We ran mBJ on GaAl₂N₃ (space group Amm2) and found that its calculated smallest direct gap is 3.727 eV. In the lab, GaAl2N3 (alloy, P63mc) shows a band gap of 4.87 eV (film, optical transmittance and reflectance).
When La₂Au₂CuPt₃ (space group Cm) (+2.4% biaxial strain parallel to (001), zero out-of-plane strain) is calculated with r²SCAN (remark: doubtful), the density of states within about 0.2 eV of the Fermi level is 0.297 states/eV per atom.
When Ag₆SbPTe₆ (space group R3m) is calculated with PBEsol+D3(BJ), the calculated smallest direct gap is 0.509 eV.
When Ta₃VCo₂ (space group Fmm2) (uniaxial [001] strain of +1%) is calculated with HSE06, the volume is 14.6 Å³ per atom.
When C₈H₆Se₂ (space group P2₁/c) is calculated with rVV10, the calculated band gap is 2.15 eV.
When Hf4ZrRh (space group P4/mmm) (+0.5% uniaxial strain along [001]) is calculated with PBEsol, the reflectance at 589 nm is 54.49 %, the refractive index at 589 nm is 3.235, the extinction coefficient at 589 nm is 3.240, the refractive index at 193 nm is 1.313 and the extinction coefficient at 193 nm is 2.334.
We ran rev-vdW-DF2 on Bi2Te3 (space group C2/m) and found that its lattice constant a is 15.74 Å, its lattice constant b is 4.354 Å, its lattice constant c is 9.953 Å, its density is 7.822 g/cm³, its mean distance to the nearest neighbour is 2.994 Å and its β of the conventional cell is 94.31 °. Measurements on Bi2Te3 (tellurobismuthite, R-3m) find a density of 7.815 g/cm³.
When BaCu₂S₄ (space group I4₁/a) is calculated with MACE-MPA-0 (machine-learned potential), the elastic constant C44 is 11.05 GPa, the Poisson's ratio (Hill average) is 0.419, the longitudinal speed of sound in a polycrystal is 3.966 km/s, the transverse speed of sound in a polycrystal is 1.479 km/s and the elastic Debye temperature is 174.6 K.
When Au₃Cu (space group P6₃/mmc) is calculated with r²SCAN, the density of states within about 0.2 eV of the Fermi level is 0.288 states/eV per atom and the energy relative to the Pm-3m structure is 5.63 meV/atom.
We ran r²SCAN on Lu6Al2O (space group Fm-3m) and found that its formation energy is -0.86 eV per atom.
When PdSn₃ (space group Cmce) is calculated with r²SCAN, the calculated band gap is 0.00 eV.
When KCd₄Bi₃ (space group P4/mmm) is calculated with MACE-MPA-0 (machine-learned potential), the elastic constant C11 is 32.94 GPa, the elastic constant C12 is 12.80 GPa, the elastic constant C13 is 22.09 GPa, the elastic constant C33 is 37.97 GPa and the elastic constant C44 is -0.70 GPa.
We ran r²SCAN on LaCuAg₃Si₂ (space group Amm2) (+3% equibiaxial strain in (001)) and found that its volume is 18.7 Å³ per atom.
When Sc₅Al (space group P6̄2m) is calculated with PBEsol, the volume is 22.0 Å³ per atom.
When Hf₄Ru₅Zn (space group P4/mmm) (pressurized to 10 GPa) is calculated with r²SCAN, the lattice constant a is 3.169 Å, the lattice constant c is 15.39 Å, the density is 13.80 g/cm³, the mean distance to the nearest neighbour is 2.693 Å, the shortest distance from Zn to its first shell of neighbours is 2.633 Å and the longest distance from Zn to its first shell of neighbours is 3.169 Å.
We ran HSE06 on Ca₃Mg₃In₂Ga (space group P6̄2m) (remark: without LO-TO splitting) and found that its highest zone-center phonon frequency is 209 cm⁻¹.
When Y2PdMn3Sn4 (space group P-4m2) is calculated with HSE12, the density of states within about 0.2 eV of the Fermi level is 0.263 states/eV per atom, the spin polarisation near the Fermi level is -30.44 % and the largest spin moment on one atom is 4.557 μB.
We ran PBEsol on Sr₃CuTiO₆ (space group C2/c) and found that its formation energy is -2.62 eV per atom.
When Hf₃Zr₃GeSi₂ (space group P6̄2m) is calculated with r2SCAN+SOC (remark: doubtful), the density of states within about 0.2 eV of the Fermi level is 0.488 states/eV per atom.
We ran r²SCAN on MgAg₂TiSe₄ (space group I4̄) and found that its volume is 26.1 Å³ per atom.
When ScGaMgO₄ (space group R3m) is calculated with PBEsol, the calculated band gap is 3.22 eV.
When TlPtBiO₆ (space group P312) (+1.6% equibiaxial strain in (101̄0)) is calculated with PET-MAD-S 1.6 (machine-learned potential), the volume is 13.4 Å³ per atom.
We ran HSE06+D3 on C₆H₆IP (space group P2₁/m) and found that its volume is 14.1 Å³ per atom.
We ran PET-OMAD-S (machine-learned potential) on Zn₂PN₃ (space group Cmc2₁) (+2.4% [100] uniaxial strain, lateral dimensions fixed) and found that its energy relative to the unstrained cell is 5.815 meV/atom and its uniaxial stress, positive in tension is 7.279 GPa.
We ran PET-MAD-S 1.6+D3(BJ) (machine-learned potential) on CaAt2 (space group P-3m1) (+2% biaxial strain in the (0001) plane) and found that its energy relative to the unstrained cell is 2.507 meV/atom and its mean in-plane stress, positive in tension is 0.459 GPa.
We ran r²SCAN on Cd₇HgSe₇Te (space group P3m1) and found that its lattice constant a is 4.385 Å, its lattice constant c is 28.62 Å, its density is 5.812 g/cm³ and its mean distance to the nearest neighbour is 2.673 Å.
When Nb6MnMg (space group Pm-3) is calculated with HSE06 (remark: doubtful), the density of states within about 0.2 eV of the Fermi level is 0.480 states/eV per atom.
We ran PET-OMAD-S (machine-learned potential) on NaAgC₂ (space group P4₂/mmc) and found that its lowest optical phonon at the zone centre (negative if imaginary) is -80.52 cm⁻¹.
We ran AM05 on A15 V₃Au (+1.5% equibiaxial strain in (111)) and found that its density of states within about 0.2 eV of the Fermi level is 1.793 states/eV per atom.
When KFeO₃ (space group Pm3̄m) (120° spiral spin structure) is calculated with HSE06, the calculated band gap is 0.00 eV.
We ran r²SCAN on La₂Zn₅Al₃ (space group P4̄m2) (pressurized to 4.5 GPa) and found that its calculated band gap is 0.00 eV.
We ran SOGGA on LaInZnTeSe₂ (space group Pm) and found that its calculated smallest direct gap is 0.930 eV.